Calculated properties

crystal; symmetry; case; functional; remark; result; expt.
Ga3AlP3Sb; No. 25; -; DFT (LDA); -; volume per atom 21.6 A^3/atom; -
cubic K2SiF6; -; -; BLYP; doubtful; directionally averaged hole effective mass (harmonic mean) 5.234 m₀; -
SnGeSe2; -; 2D form; MS2; doubtful: it includes the strain energy of another functional's geometry; formation energy -0.25 eV per atom; -
GdRh3B; Pm-3m; -1.2% uniaxial strain along [001]; DFT-PBE; -; calculated bandgap 0.00 eV; unstrained GdRh3B (Pm-3m): band gap = 0 eV (metallic, no gap)
Ba2ScNbO6; No. 123; 7.5 GPa; CHGNet 0.3.0 (machine-learned potential); -; volume per atom 13.9 A^3/atom; -
CoIn3; No. 136; -; DFT-PBE; -; "density 7.943 g/cm^3; average nearest-neighbor distance ⟨dNN⟩ 2.620 Å; lattice parameter a 6.874 Å; unit-cell parameter c 7.139 Å; avg. 1NN shell distance (In site) 2.924 Å"; a = 6.828, c = 7.091 Å (single crystal, single-crystal XRD)
BaZrO3; No. 65; constrained to the PbZrO3 lattice; DFT-PBE; -; "average nearest-neighbor distance ⟨dNN⟩ 2.269 Å; ⟨d⟩ from the Ba site to its 5 NNs 2.962 Å"; -
rutile TiO2; -; (001) biaxial strain, ε = +2.4%; GFN1-xTB (tight binding); -; "strain energy Es 7.207 meV per atom; average in-plane stress (tensile positive) 4.909 GPa"; -